Calculated properties

Calculations on Mg4PCl5 in C2/m with HSE06 hybrid DFT yield a calculated least direct gap of 2.88 eV.
Calculations on Y2CF2 in P-3m1 with r2SCAN meta-GGA yield a density of 5.15 g/cm³, an energy above competing phases of -105 meV/atom and a cohesive energy of 6.23 eV/atom.
With r2SCAN meta-GGA, we obtain for In2Zr in I4_1/amd a magnetic moment of 0.00 μB/atom.
Calculations on NbS in P4/nmm with r2SCAN meta-GGA yield a density of 6.52 g/cm³, an energy above competing phases of 241 meV/atom, a cohesive energy of 5.60 eV/atom and a states at Fermi level of 0.64 per eV per atom.
With HSE06 hybrid DFT, we obtain for LuTeI in Pmmn a calculated least direct gap of 1.99 eV.
Calculations on the Cu3Zn/Cu(111) surface at 10000 Pa and 100 °C with PBE yield a lowest exchange energy with the second layer of 0.15 eV, a barrier of O + H of 1.11 eV and a log10 of the cleaning time in seconds of 1.09.
Calculations on PdAsS in P213 with r2SCAN meta-GGA yield a density of 6.59 g/cm³, an energy above competing phases of -50 meV/atom, a cohesive energy of 3.72 eV/atom and a states at Fermi level of 0.48 per eV per atom.
Calculations on PdP2Br2 in P2_1/c with r2SCAN meta-GGA yield a formation energy of -0.47 eV/atom.
Calculations on CoSn2TaS8 in Pm with r2SCAN+rVV10 yield a volume of 20.7 Å³/atom.
With r2SCAN+U, scaled to measurement, we obtain for Ca3TeO6 in P21/c (ion: Mn2+) an energy of Mn²⁺'s emission from r2SCAN+U of 2.11 eV.
With r2SCAN meta-GGA, we obtain for HfH2P2O6 in P2_1/c an electronic permittivity by r2SCAN of 2.54.
With r2SCAN meta-GGA, we obtain for ScCsH2As2O8 in P-1 a volume of 14.2 Å³/atom. In experiments on ScCsH2As2O8 (P21/c), the volume is 13.90 Å³/atom (293 K, diffraction).
With HSE06 hybrid DFT, we obtain for YCsSe2 in P6_3/mmc a calculated least direct gap of 3.52 eV.
With r2SCAN with independent particles and HSE06's gap, where absorption reaches 1 per μm, we obtain for zircon (ZrSiO4) (gap: HSE06, wavelength: 193, thickness: 500) (remark: by direct transitions alone, 0.32 eV above the indirect gap) a photon energy at which absorption reaches 1 per μm of 6.77 eV.
Calculations on YO in Fm-3m with r2SCAN meta-GGA yield a volume of 13.8 Å³/atom.
With PBEsol Born-Oppenheimer dynamics, we obtain for Ge displaced from its lattice site in SiC a displacement threshold of 21.9 eV.
Calculations on Ag5Ga5Te6S4 in P2 with r2SCAN+rVV10 yield a formation energy of -0.39 eV/atom.
Calculations on Na2HfPtSb2 in P-4m2 with r2SCAN+rVV10 yield a calculated band gap of 0.00 eV.
Calculations on CeCsTe4 in P4/nbm with r2SCAN+rVV10 yield a formation energy of -1.15 eV/atom.
With r2SCAN+rVV10, we obtain for vacancy-ordered double perovskite SnCs2Cl6 a magnetic moment of 0.00 μB/atom.
With r2SCAN+rVV10, we obtain for orthorhombic ZrCaO3 in Pnma a density of 4.65 g/cm³, an energy above competing phases of -20 meV/atom and a cohesive energy of 7.00 eV/atom. Experimentally, ZrCaO3 (Pnma) has a density of 4.621 g/cm³ (perovskite type, X-ray cell volume).
Calculations on CaPd6Sn in P4/mmm with r2SCAN, with faces that a learned potential relaxed and DFT didn't yield a formation energy of a 5 nm particle, from slabs that a learned potential relaxed and DFT didn't of -0.299 eV per atom.
With r2SCAN+rVV10, we obtain for rhombohedral CaC6 a magnetic moment of 0.00 μB/atom.
With DFT (PBE), we obtain for Ni2CsSe2 in I4/mmm a formation energy of -0.52 eV/atom.